PET-OMAD-S (machine-learned potential) gives AuPt5 [P4/mmm, No. 123] a formation enthalpy of 0.03 eV atom⁻¹.

PET-OMat-S (machine-learned potential) gives AgSc5SeS7 [R3m, No. 160] a volume per atom of 22.7 Å3/atom.

WC gives Ga4N3P [R3m, No. 160] a calculated electronic band gap of 0.00 eV.

r2SCAN-L gives L10 PtNi [P4/mmm, No. 123] a net magnetization of 0.55 μB per atom. Experimentally, Ni0.5Pt0.5 (alloy, Fm-3m) has a saturation moment per atom of 0.22 μB (average moment per atom).

DFT-LDA gives Al2Pt2Lu [P4/nmm, No. 129] (+2% uniaxial strain along [110]) a D(E) averaged from about 0.2 eV below to about 0.2 eV above EF of 0.500 states/eV per atom.

HSE predicts that GaW3C2 [P63/mmc, No. 194] (at 8 GPa) has a D(E) averaged from about 0.4 eV below to about 0.4 eV above EF of 0.465 states/eV per atom.

HSE gives SrSbAsO6 [P312, No. 149] a calculated lowest direct band-gap energy E_dir of 5.169 eV and a median photon energy hν for optical transitions of 11.94 eV.

GGA-PBEsol gives SnZnMgO4 [Cm, No. 8] (remark: doubtful: two programs disagree under PBEsol) a real part of the complex refractive index at 193 nm of 2.148.

r²SCAN gives ZnCd3S3Te [P3m1, No. 156] (+1% uniaxial strain along [11-20]) a calculated electronic band gap of 0.15 eV.

SevenNet-0 (machine-learned potential) gives tantalum monophosphide (TaP) [Cmcm, No. 63] (remark: doubtful: it relaxed to a cell whose proportions differ from the given one's by over 8%) a volume per atom of 15.4 Å3/atom.

r2SCAN+D3(BJ) predicts that carbon diselenide (CSe2) [P42/mnm, No. 136] (remark: without LO-TO splitting) has a highest-frequency Γ mode without LO–TO splitting of 1304 cm^-1.

optB86b-vdW gives W3V2Nb3 [Immm, No. 71] a D(E) averaged from about 0.2 eV below to about 0.2 eV above EF of 0.876 states/eV per atom.